DFT results

With MACE-MPA-0 (machine-learned potential), we obtain for FeCo4Pt in P6/mmm (remark: without LO-TO splitting) a top optical phonon of 253 cm⁻¹.
Calculations on KBiSe2 (potassium bismuth selenide) in R3m with MACE-MPA-0 (machine-learned potential) (remark: without LO-TO splitting) yield a top optical phonon of 180 cm⁻¹.
With PET-OMat-S (machine-learned potential), we obtain for TiTaC in P3m1 (remark: without LO-TO splitting) a top optical phonon of 614 cm⁻¹.
With SevenNet-l3i5 (machine-learned potential), we obtain for Ag4Al in I4/m (remark: without LO-TO splitting) a top optical phonon of 166 cm⁻¹.
Calculations on Cs2AgBiCl6 (cesium silver bismuth chloride) in I4/m with PBEsol (remark: without LO-TO splitting) yield a top optical phonon of 271 cm⁻¹. In the lab, Cs2AgBiCl6 (Fm-3m) shows a highest zone-centre phonon of 282 cm⁻¹ (powder, Raman).
With PBEsol, we obtain for the Hf-Ga-Al compound Hf2Ga2Al in Fdd2 (remark: without LO-TO splitting) a top optical phonon of 371 cm⁻¹.
Calculations on the Ti-Co-Al compound TiCo3Al2 in P4/mmm with MACE-MPA-0 (machine-learned potential) (remark: without LO-TO splitting) yield a top optical phonon of 365 cm⁻¹.
Calculations on ScPd4Au5 in P-1 with PBEsol (remark: without LO-TO splitting) yield a top optical phonon of 224 cm⁻¹.
Calculations on CdPbAsP in Cc with PET-OMat-S (machine-learned potential) (remark: without LO-TO splitting) yield a top optical phonon of 272 cm⁻¹.
With PBEsol, we obtain for Rb2GeClBr3 in Immm (remark: without LO-TO splitting) a top optical phonon of 127 cm⁻¹.
With EAM (force field), we obtain for the Mo-Pd-Au compound MoPd2Au2 in P-3m1 (remark: without LO-TO splitting) a top optical phonon of 191 cm⁻¹.
Calculations on Ti2ZnAl3 in Cmmm with PET-MAD-S 1.6 (machine-learned potential) (remark: without LO-TO splitting) yield a top optical phonon of 342 cm⁻¹.
With SevenNet-l3i5 (machine-learned potential), we obtain for LaNiSiN in P4/nmm (remark: without LO-TO splitting) a top optical phonon of 634 cm⁻¹.
Calculations on the Sr-Co-Ga compound SrCo2Ga2 in P4/nmm with MACE-MPA-0 (machine-learned potential) (remark: without LO-TO splitting) yield a top optical phonon of 225 cm⁻¹.
With PET-OMat-S (machine-learned potential), we obtain for CuFeSb (copper iron antimonide) in P4/nmm (remark: without LO-TO splitting) a top optical phonon of 237 cm⁻¹.
With PBEsol, we obtain for Ti5NbAl6 in Immm (remark: without LO-TO splitting) a top optical phonon of 331 cm⁻¹.
With PET-OMat-S (machine-learned potential), we obtain for the Hf-Nb-Sn compound HfNbSn in I4/mmm (remark: without LO-TO splitting) a top optical phonon of 231 cm⁻¹.
Calculations on the La-Pd-Ga compound La2PdGa10 in I4/mmm with PET-OMat-S (machine-learned potential) (remark: without LO-TO splitting) yield a top optical phonon of 234 cm⁻¹.
Calculations on BaAg2SnS2Se2 in C2 with PET-OMat-S+D3(BJ) (machine-learned potential) (remark: without LO-TO splitting) yield a top optical phonon of 328 cm⁻¹.
Calculations on MgCd2S2Te in P3m1 with PBEsol (remark: without LO-TO splitting) yield a top optical phonon of 297 cm⁻¹.
Calculations on In2Ga2AlSb5 in I-4m2 with PBEsol (remark: without LO-TO splitting) yield a top optical phonon of 313 cm⁻¹.
With PBEsol, we obtain for Ta5W4Pd in P4/mmm (remark: without LO-TO splitting) a top optical phonon of 196 cm⁻¹.
With PBEsol, we obtain for TiNb2Ge6 (titanium niobium germanide) in C222 (remark: without LO-TO splitting) a top optical phonon of 286 cm⁻¹.
With PET-OMat-S (machine-learned potential), we obtain for the V-Cr compound VCr7 in I4/mmm (remark: without LO-TO splitting) a top optical phonon of 338 cm⁻¹.
Calculations on CaZrNi2Sb2 in R3m with SevenNet-l3i5 (machine-learned potential) (remark: without LO-TO splitting) yield a top optical phonon of 222 cm⁻¹.
With PBEsol, we obtain for the Ta-Ir compound TaIr2 in Cmmm (remark: without LO-TO splitting) a top optical phonon of 201 cm⁻¹.
With EAM (force field), we obtain for ordered Ta2W0.5Mo2.5 in P4/mmm (remark: without LO-TO splitting) a top optical phonon of 228 cm⁻¹.
Calculations on In2Ga2BAs5 in Cm with PBEsol (remark: without LO-TO splitting) yield a top optical phonon of 586 cm⁻¹.
With PET-OMAD-S (machine-learned potential), we obtain for CaHfV2O8 (calcium hafnium vanadium oxide) in I-4m2 (remark: without LO-TO splitting) a top optical phonon of 902 cm⁻¹.
Calculations on the Y-Sc-Rh-Pt compound YScRhPt in P4mm with PET-OMAD-S (machine-learned potential) (remark: without LO-TO splitting) yield a top optical phonon of 259 cm⁻¹.
With EAM (force field), we obtain for the Ti-Pd-Al compound Ti3PdAl2 in Cmmm (remark: doubtful: it relaxed to a cell whose proportions differ from the given one's by over 8%; without LO-TO splitting) a top optical phonon of 286 cm⁻¹.
Calculations on the Pt-Zn-Al compound Pt5Zn2Al in Pbam with PBEsol (remark: without LO-TO splitting) yield a top optical phonon of 338 cm⁻¹.